First-principles data

* MgZnGe2O6 (#146), neutral Zn_i, 40-atom simulation cell: PBEsol maximum displacement of a host atom from its unrelaxed position 0.376 angstrom
* ordered Bi2S1.5Te1.5 (#8): PBE+D3(BJ) computed max. energy gap near E_F 0.295 eV, computed ε(lowest unoccupied) − ε(highest occupied) 0.295 eV; vs experimental value: Bi2S1.5Te1.5 (alloy, R-3m): band gap 0.2 eV (ARPES at 10-80 K)
* VTaC2 (P4/mmm): PBEsol elastic stiffness c13 117.8 GPa, elastic stiffness c33 749.8 GPa, elastic stiffness c44 184.8 GPa
* orthorhombic magnesium germanium nitride(010) surface (#33), film thickness 6.6 Å: PBE+D3 EA 3.14 eV
* W3MoS2Se6 (#156), neutral V_Se (site 6 of 6), 36-atom simulation cell: r²SCAN+rVV10 computed max. energy gap near E_F 0.435 eV, computed ε(lowest unoccupied) − ε(highest occupied) 0.435 eV
* ordered Sn0.25Ge0.75 (#186), P_Ge (next to 3 Ge and 1 Sn), 1 out of 24: PBEsol (remark: doubtful) total spin moment per cell 0.443 μB, maximum local spin moment 0.050 μB
* HfSi2N4 (#122): MACE-MPA-0 (machine-learned potential) formation energy -1.16 eV/atom
* MoPtNi(100) surface (#44), film thickness 4.0 Å: r2SCAN average DOS within approximately ±0.2 eV of the Fermi level 1.106 states/eV per atom
* TiSnSe4 (#156), neutral Sn_i, 24-atom simulation cell: PBE+D3(BJ) maximum displacement of a host atom from its unrelaxed position 0.270 angstrom
* ScCu3In2O6 (#12): MACE-MPA-0 (machine-learned potential) (remark: without LO-TO splitting) highest Γ-point phonon frequency 615 cm^-1
* ordered Sr0.5Ca0.5H2(010) surface (#26), film thickness 13.9 Å: BLYP+D3(BJ) surface energy per unit area 1.03 J m-2
* body-centered cubic potassium(110) surface, film thickness 11.1 Å: PBEsol geometric slab thickness excluding atomic radii 7.344 angstrom